Calculated properties

crystal	space group	case	functional	remark	result	experimental value
SrCoN	P4_2/mmc	-	r²SCAN+rVV10	-	calculated VBM–CBM gap 0.00 eV	-
Ba3AlP3	Cmce	-	r²SCAN	-	average volume per atom 30.7 Å³/atom	volume 30.23 Å³/atom (200 K, diffraction)
LiLa2RuAs	R3m	-	r²SCAN	-	heat of formation -0.59 eV/atom	-
0.65 µm of Al3InP4, doped to 3e16 cm⁻³	-	-	PBEsol	-	excess energy over the binary phases 8.6 meV/atom	-
CuGaS2:Zn ([Zn] = 10^20 cm⁻³, growth temperature 950 °C, anion share 1, Cu share 1)	-	-	HSE (33% exact exchange) defect energies with mass action	in holes, at the solubility limit	log10 of the doping limit per cubic centimeter 19.58	-
ThAuSi	P-6m2	(11-22) surface plane	r²SCAN+rVV10	-	electron work function 3.62 eV	-
RbKGe2O3	R-3m	-	r²SCAN	-	average volume per atom 19.8 Å³/atom	-
SnS with 50% SnSe, doped with 10^19.1 cm⁻³ Na and 10^16.3 cm⁻³ Cl, grown at 625 °C with anion share 1	-	-	VASP (PBEsol with hybrid band edges)	-	log10 of the hole concentration in cm⁻³ 19.66; log10 of the number of compensating elementary charges per cm³ 16.19; log₁₀ solid solubility (cm⁻³) 20.38; μ − μ_sat -0.164 eV	-
gadolinium cuprate	I4/mmm	-	HSE06	-	electronic band gap at the HSE06 level 2.49 eV	band gap 1.41 eV (powder, diffuse reflectance)
InSb at a strain of −2%	-	-	VASP (mBJ)	-	bimolecular recombination coefficient B 0.390 10⁻¹⁰ cm³/s; log10 of the direct hhe Auger coefficient -25.82 cm⁶/s; height of the lowest X or L conduction-band minimum 0.580 eV	-
cubic boron phosphide	-	H interstitial	the study of a defect (r²SCAN, against HSE06's band edges)	-	defect formation energy E_f (EF at midgap, most favorable chemical potentials) 3.33 eV	-
actinium oxyfluoride	R-3m	-	r²SCAN+rVV10	-	magnetization M 0.00 μB per atom	-
Ca3Ni8Ag	Cm	-	r²SCAN	-	ρ_calc 6.47 g/cm3; energy relative to competing phases 50 meV/atom; cohesion energy 3.94 eV/atom; density of states at the Fermi energy 0.73 per eV per atom	-
Sr–O in AlN	-	-	VASP (PBE+U)	-	trap level above the valence band edge 1.022 eV; log10 of the hole-capture rate coefficient -8.84 cm³/s; PL emission energy 3.97 eV	-
Ni2Ir3Pt2Be2	I4/mmm	-	PBE	-	ρ_calc 16.36 g/cm3; energy relative to competing phases 91 meV/atom; cohesion energy 5.81 eV/atom; density of states at the Fermi energy 0.84 per eV per atom	-
30 nm of silicon doped with arsenic to 1×10²¹ cm⁻³ over a background boron concentration of 1×10¹⁸ cm⁻³ following a 0.0086 s anneal at 1250 °C with 3 times the interstitial density	-	-	our DFT code (PBEsol)	-	dopant drive-in 4.14 nm; Rs 176 Ω/sq; abruptness at the junction 0.562 nm/decade; electrically active impurity concentration at the surface 26.6 10¹⁹ cm⁻³	-
kaolinite Al2Si2O5(OH)4	-	-	r²SCAN+rVV10	-	heat of formation -2.46 eV/atom	formation enthalpy -4120 kJ/mol (powder, 298 K, drop-solution calorimetry in lead borate)
ordered Li2Hg0.25Cd0.75Cl4	Pm	-	r²SCAN+rVV10	-	average volume per atom 20.4 Å³/atom	-
RaAl2Ge2	P-3m1	-	r²SCAN	-	ρ_calc 5.46 g/cm3; energy relative to competing phases 41 meV/atom; cohesion energy 3.68 eV/atom; density of states at the Fermi energy 0.07 per eV per atom	-
hBN:C [C_B at (-1,-2), (0,-1), (0,0) + C_N at (-1,-2), (0,-1), (0,0), strain (+2%, +2%)]	-	-	ΔSCF with r²SCAN	-	ΔE (ground state → triplet) 1.77 eV	-
Zr3Pb2C2	R-3m	-	r²SCAN+rVV10	-	magnetization M 0.00 μB per atom	-
Mg2ScSbO6	R3	ion: Cu, by: interstitial	the learned potential PET-MAD (on structures that it relaxed and DFT didn't)	-	ML-potential 3D percolation barrier for interstitial Cu migration 1.94 eV	-
TiSiSe	Pnma	(101) surface plane	r²SCAN+rVV10	-	electron work function 4.13 eV	-
indium(I) chloride	P4/nmm	(001) surface plane	r²SCAN+rVV10	-	ionisation energy 5.57 eV	-
Pd5InP	P4/mmm	(100) surface plane	RPBE	-	energy of hydrogen adsorption with the revised Perdew–Burke–Ernzerhof (RPBE) functional -0.05 eV; energy of sulfur adsorption with the revised Perdew–Burke–Ernzerhof (RPBE) functional -0.91 eV; ΔE_H* − ΔE_S* (RPBE) 0.86 eV	-
Al2(CN2)3	C2/m	-	r²SCAN	-	heat of formation -0.50 eV/atom	-
BaInGaO4	Pnma	-	r²SCAN+rVV10	-	magnetization M 0.00 μB per atom	-
ThCo3	C2/m	-	r²SCAN	the magnetic order is undecided	magnetization M 0.85 μB per atom	-
BaCuScTe3	Cmcm	start: r²SCAN	G₀W₀@r²SCAN	-	minimum direct band gap Eg (G0W0 on r2SCAN) 1.32 eV; offset of the smallest direct gap above the band gap in G0W0 starting from r2SCAN 0.28 eV	-
wurtzite AlAs	P63mc	-	HSE06	-	calculated VBM–CBM gap 2.40 eV	AlAs (phase not stated): band gap 2.22 eV (77 K, indirect)
threefold vacancy beside Ta and Mg in HfO2 at Δμ(O) = −1 eV	-	-	our DFT code (r²SCAN, Freysoldt)	-	thermal trap depth (1st electron) 1.35 eV; E_rel (first electron) 1.23 eV; U value of the defect 0.228 eV; BE 1.63 eV	-
GaAs grown in a hydrogen ambient (10^−1 bar, 900 °C, anion share 0.7) with Be at a doping level of 10^19.7 cm⁻³ and given a post-growth anneal at 400 °C	-	-	VASP (PBEsol)	-	log10 of the hole concentration in cm⁻³ 19.70; μ − μ_sat -0.720 eV	-